Computed values

Ru5Cu2Al3 (P2/m), at 15 GPa
functional: PBEsol
volume: 12.2 Å³ per atom

cubic strontium tin oxide (Pm-3m)
functional: PBEsol
mean electron mass: 0.20 electron masses

NaFeO<sub>2</sub> (sodium ferrite) (C2/m)
functional: PBE
volume: 10.9 Å³ per atom
experiment: NaFeO2 (Pna21): volume = 13.60 Å³/atom (diffraction)

LiMnBi<sub>2</sub> (P4/nmm)
functional: PBEsol
remark: not the ground state
net moment: 0.83 μB per atom

Zn<sub>3</sub>VN<sub>3</sub> (P6<sub>3</sub>/mmc)
functional: PBEsol
hole mass (harmonic mean over directions): 0.150 m_e

wurtzite cadmium(II) selenide
functional: PBE
volume: 29.8 Å³ per atom
experiment: volume = 28.05 Å³/atom (diffraction)

η2-AlCu, uniaxial strain ∥ [001]: -1.2%
functional: PBE
density of states within about 0.2 eV of the Fermi level: 0.193 states/eV per atom

Rb<sub>3</sub>ScV<sub>2</sub>O<sub>8</sub> (P-3m1)
functional: PBE+U
net moment: 0.00 μB per atom

ZrOS (zirconium oxide sulfide) (F-43m)
functional: WC
theoretical band gap: 1.11 eV

Heusler TiCo<sub>2</sub>Sn
functional: PBE
largest spin moment on one atom: 1.068 μB
Poisson's ratio (Hill average): 0.298
longitudinal speed of sound in a polycrystal: 5.676 km/s
transverse speed of sound in a polycrystal: 3.046 km/s
elastic Debye temperature: 419.0 K
experiment: ordered moment = 1.03 μB (for Co, Moment per Co)

Li4Cr3NiO8 (R-3m)
functional: WC
remark: not the ground state
theoretical band gap: 0.00 eV

VFe<sub>3</sub>N (Pm-3m)
functional: SevenNet-l3i5 (machine-learned potential)
remark: without LO-TO splitting
top optical phonon: 563 cm⁻¹